tetragonal NaLaTi2O6 (No. 99)
functional: r²SCAN
V/N: 12 Å3/atom

rhombohedral CsGeBr3 (No. 160)
functional: rev-vdW-DF2
V/N: 35 Å3/atom

rhombohedral AgFeS2 (No. 160)
functional: r²SCAN
V/N: 21 Å3/atom
observed: AgFeS2 (I-42d): volume 20.04 Å³/atom (diffraction)

tetragonal Ba2AgTeO6 (No. 87)
functional: r²SCAN
V/N: 15 Å3/atom

Mg2Ni2H (P4/mmm)
functional: PBE
V/N: 12 Å3/atom

tetragonal Hg2SiTe4 (No. 82)
functional: r2SCAN+rVV10
V/N: 32 Å3/atom

orthorhombic CaRh3Ge2 (No. 74)
functional: r²SCAN
V/N: 17 Å3/atom

orthorhombic LiPO3 (No. 20)
functional: r2SCAN0
V/N: 12 Å3/atom
observed: LiPO3 (P21/c): volume 11.91 Å³/atom (diffraction)

cubic Li3PS4 (No. 217)
functional: PBE
V/N: 18 Å3/atom

trigonal NaAlS2 (No. 164)
functional: r2SCAN+rVV10
V/N: 18 Å3/atom

rhombohedral RbPd4As2 (No. 166)
functional: r²SCAN
V/N: 21 Å3/atom

Ba3La4O9 (R3)
functional: r²SCAN
V/N: 20 Å3/atom

tetragonal RbZn2AlAs2Se (No. 131)
functional: r2SCAN+rVV10
V/N: 25 Å3/atom

rhombohedral CoThBr6 (No. 146)
functional: r2SCAN+U
V/N: 34 Å3/atom

cubic Laves phase CuBe2
functional: r²SCAN
V/N: 9 Å3/atom

monoclinic In2PaF7 (No. 15)
functional: r²SCAN
V/N: 17 Å3/atom

Rb2TeO3 (P-3)
functional: r²SCAN
V/N: 23 Å3/atom
observed: Rb2TeO3 (C2/m): volume 22.73 Å³/atom (diffraction)

LaNi2SbO6 (P63/m)
functional: r2SCAN+rVV10
V/N: 13 Å3/atom

L12 VNi3 (No. 221)
functional: r²SCAN
V/N: 11 Å3/atom
observed: VNi3 (I4/mmm): volume 11.31 Å³/atom (diffraction)

rhombohedral Li3CuF6 (No. 148)
functional: r²SCAN
V/N: 10 Å3/atom

alpha-SnSe (Pnma)
functional: r²SCAN
V/N: 29 Å3/atom
observed: SnSe (Fm-3m): volume 27.27 Å³/atom (diffraction)

orthorhombic Y2Se3 (No. 65)
functional: r2SCAN+rVV10
V/N: 28 Å3/atom

CsNaPdAs2 (Cmcm)
functional: HSEsol
V/N: 27 Å3/atom

half-Heusler HfCoBi
functional: r²SCAN
V/N: 19 Å3/atom